Calculated properties

## BiGaO3 (Pcca)
r2SCAN+rVV10 results
volume: 13.7 Å³ per atom

## Fe4MnVSi2 (P4/mmm, No. 123)
r²SCAN results
volume: 11.2 Å³ per atom

## Ga2Ca3P4 (C2/c, No. 15)
r²SCAN results
volume: 22.3 Å³ per atom

## CuPtNb6 (Pm-3, No. 200)
r²SCAN results
volume: 17.0 Å³ per atom

## Ag2HgGeTe2S2 (Fmm2)
r2SCAN+rVV10 results
volume: 27.1 Å³ per atom

## Ti2NbPd (Fm-3m)
r²SCAN results
volume: 16.0 Å³ per atom

## SnPdHo (Pnma, No. 62)
r²SCAN results
volume: 21.7 Å³ per atom
observed: volume = 21.37 Å³/atom (diffraction)

## Ba24Sr7ZnO32 (R3m)
r2SCAN0 results
volume: 20.1 Å³ per atom

## InRh2Dy2 (Immm, No. 71)
r²SCAN results
volume: 21.0 Å³ per atom

## Al3Y6O2 (I4/mmm, No. 139)
r2SCAN+rVV10 results
volume: 23.3 Å³ per atom

## Nd2SrO4 (Pnma, No. 62)
r²SCAN results
volume: 15.9 Å³ per atom

## Bi2Au2Ca3 (Cmmm, No. 65)
r2SCAN+rVV10 results
volume: 26.4 Å³ per atom

## 2H-AgFeO2 (P63/mmc)
r2SCAN+U results
volume: 12.5 Å³ per atom
observed: AgFeO2 (R-3m): volume = 12.39 Å³/atom (diffraction)

## Heusler InAu2Pr
GGA-PBEsol results
volume: 21.9 Å³ per atom
observed: volume = 21.95 Å³/atom (diffraction)

## W7RuSi16O48 (C2, No. 5)
r2SCAN+U results
volume: 12.2 Å³ per atom

## Pd23RhSb12Te12 (R3, No. 146)
r²SCAN results
volume: 21.2 Å³ per atom